DFT results

ZnRhCl6 (space group R-3) / PBEsol / V/N: 20 Å^3/atom
tetragonal CrCoPt₆ (space group P4mm), -1% equibiaxial strain in (001) / r2SCAN / V/N: 15 Å^3/atom
orthorhombic NiPtGe₄ (space group P2₁2₁2) / PBEsol / V/N: 16 Å^3/atom
YSe2 (space group P4/nmm) / r2SCAN-L / V/N: 23 Å^3/atom
orthorhombic Zr₃Bi₂P (space group Cmcm) / PBEsol / V/N: 22 Å^3/atom
tetragonal CuPS₃ (space group P4₂/mnm), P = 4 GPa / HSE06 / V/N: 19 Å^3/atom
tetragonal Rb₂LaReN₄ (space group I4̄), P = 1 GPa / PBEsol / V/N: 20 Å^3/atom
Au3In (space group Pmmn) / MACE-MPA-0 (machine-learned potential) / V/N: 19 Å^3/atom [experiment: volume = 17.98 Å³/atom (diffraction)]
rhombohedral Cu₃AgAl₃ (space group R3) / PET-OMAD-S (machine-learned potential) / V/N: 14 Å^3/atom
CsCuAs (space group C2/m), -1.5% biaxial strain in the (100) plane / r2SCAN / V/N: 31 Å^3/atom
NaFeF3 (space group Cmcm), +1% uniaxial strain along [010] / PBEsol / V/N: 11 Å^3/atom [experiment: unstrained NaFeF3 (Cmcm): volume = 11.95 Å³/atom (300 K, diffraction)]
YSc3Pd8Cu4 (space group Immm), -0.75% uniaxial strain along [001] / PBEsol / V/N: 15 Å^3/atom
Ba2Zn2GeSn (space group P-6m2), +3% uniaxial strain along [0001] / SevenNet-l3i5 (machine-learned potential) / V/N: 31 Å^3/atom
rhombohedral Ge₂SeTe (space group R3m), R3m-type order, 40% pairs of dissimilar atoms / r2SCAN+rVV10 / V/N: 27 Å^3/atom
monoclinic C₃H₉ClSi (space group P2₁/m), P = 0.5 GPa / rVV10 / V/N: 10 Å^3/atom [experiment: C3H9ClSi (P21/m) at ambient pressure: volume = 11.72 Å³/atom (157 K, diffraction)]
delafossite copper scandium oxide (space group R3̄m) / PBEsol / V/N: 13 Å^3/atom [experiment: volume = 12.75 Å³/atom (diffraction)]
Sr2Zn3Ga4Pb (space group P-4m2), +0.8% uniaxial strain along [110] / PBEsol / V/N: 22 Å^3/atom
InNbO4 (space group P-1) / HSE06 / V/N: 11 Å^3/atom [experiment: InNbO4 (P2/c): volume = 11.96 Å³/atom (diffraction)]
monoclinic C₄Cl₆Ge₂O₄Ru (space group P2₁/c), P = 2 GPa / HSE06+D3 / V/N: 20 Å^3/atom [experiment: C4Cl6Ge2O4Ru (P21/c) at ambient pressure: volume = 22.58 Å³/atom (diffraction)]
GeSb2S4 (space group R3m), -1.6% biaxial strain in the (0001) plane / rev-vdW-DF2 / V/N: 23 Å^3/atom
orthorhombic MoP₂ (molybdenum diphosphide) (space group Cmc2₁), P = 9 GPa / PET-OMat-S (machine-learned potential) / V/N: 14 Å^3/atom
Lu2ScNbO7 (space group Cm) / MACE-MPA-0 (machine-learned potential) / V/N: 16 Å^3/atom
tetragonal CeIrAl₄Ga₂ (space group P4/mmm) / mBEEF / V/N: 18 Å^3/atom
6R-TaSe2 (space group R3m), +0.5% biaxial strain in the (0001) plane / r2SCAN+D3(BJ) / V/N: 22 Å^3/atom [experiment: unstrained TaSe2 (P63/mmc): volume = 21.75 Å³/atom (diffraction)]